DFT results

[PBEsol] HfO2 in Pca21, -1% uniaxial strain along [100]: frequency of the lowest Γ-point optical mode (negative values denote imaginary frequencies) = 123.9 1/cm, mean high-frequency relative permittivity = 5.076, n∞ (orientational average) = 2.253; vs expt.: unstrained HfO2 (phase not stated): electronic permittivity = 4 (refractive index squared), refractive index = 2.08 (at 480 nm)
[PBEsol] LaRu3Si2 in P6/mmm, started as P63/m: cell volume per atom = 16.4 Å3/atom; vs expt.: LaRu3Si2 (P63/m): volume = 16.55 Å³/atom (diffraction)
[PBE] wurtzite NiO, cell parameters taken from ZnO: mean density of states in a window of roughly ±0.2 eV centred on EF = 1.840 states/eV per atom, mean carrier speed at the Fermi energy = 1.741 10⁵ m/s
[PBE] Cu2NiAg intermetallic in R3m (remark: doubtful: it includes the strain energy of another functional's geometry): ΔEf = 0.16 eV/atom
[rVV10] Si4C3Ge in P3m1: ΔEf = 0.05 eV/atom
[revPBE] Heusler GaCo2Mn: net magnetic moment μ = 1.02 μB per atom; vs expt.: saturation moment per atom = 0.975 μB (L2_1 full Heusler, single crystal, 50 K, vibrating sample magnetometry)
[LDA] MgSnO3 (magnesium tin oxide) in R3m: ΔEf = -2.07 eV/atom
[PBE+D3(BJ)] AlPS4 in P-42c, +3% biaxial strain in the (001) plane, other dimensions held: frequency of the lowest Γ-point optical mode (negative values denote imaginary frequencies) = 60.00 1/cm